Computed values

Formula, Symmetry, Case, measured, Method, Remark, Result
IrRh2, Immm, -, -, PBEsol, -, electron-phonon interaction constant lambda 0.382; average distance an electron travels between collisions at room temperature 7.658 nm
CsAuCuTe2, Cmme, -, -, MACE-MPA-0 (machine-learned potential), -, lowest optical phonon frequency at Γ (imaginary shown as negative) 23.58 cm^-1
MoCo2B4, Immm, -, -, PBEsol, -, heat of formation -0.48 eV/atom
TiRh3, Pm-3m, -3% uniaxial strain along [111], -, BLYP, -, density of states within about 0.2 eV of the Fermi energy 1.003 states/eV per atom; mean Fermi speed 3.831 10⁵ m/s; total energy per atom referenced to zero strain 14.91 meV atom⁻¹; uniaxial stress σ (positive in tension) -10.79 GPa
wurtzite InAs, -, -1.5% biaxial strain in the (0001) plane, unstrained InAs (F-43m): volume = 27.79 Å³/atom (diffraction), PET-OMAD-S (machine-learned potential), -, volume per atom 27.7 Å³/atom
Li2SrO2, P-3m1, -, -, SevenNet-l3i5 (machine-learned potential), -, volume per atom 12.4 Å³/atom
CsLaS2, R3m, -, -, r2SCAN, -, average high-frequency dielectric constant 4.399; static refractive index n(0) averaged over directions 2.097; optical birefringence (extraordinary minus ordinary) -0.142
KSnH, P2_1/m, -, -, HSE06, -, lowest optical phonon frequency at Γ (imaginary shown as negative) 72.38 cm^-1
ScInN2, R3m, -, -, PET-MAD-S 1.6+D3(BJ) (machine-learned potential), without LO-TO splitting, maximum zone-center phonon frequency (no LO-TO splitting) 585 cm^-1
Ga2Al3P4As, Imm2, "+2.4% biaxial strain in the (010) plane, other dimensions held", -, PBEsol, without LO-TO splitting, maximum zone-center phonon frequency (no LO-TO splitting) 437 cm^-1
IrPdNi2Ge2, P4mm, -, -, MACE-MPA-0 (machine-learned potential), -, volume per atom 13.6 Å³/atom
Cu2TlInSe4, I-4, -, -, PBEsol, -, volume per atom 24.7 Å³/atom
TiS, P-62m, -, TiS (R-3m): volume = 14.86 Å³/atom (diffraction), SevenNet-0 (machine-learned potential), -, volume per atom 16.9 Å³/atom
MgCd4Se5, I-4m2, -, -, LDA, -, me* 0.07 m0
TaW3, P2/m, -, -, r2SCAN, -, electron-phonon interaction constant lambda 0.166; average distance an electron travels between collisions at room temperature 27.06 nm
FrLiZnTeSe, C222_1, -, -, r2SCAN, -, heat of formation -1.13 eV/atom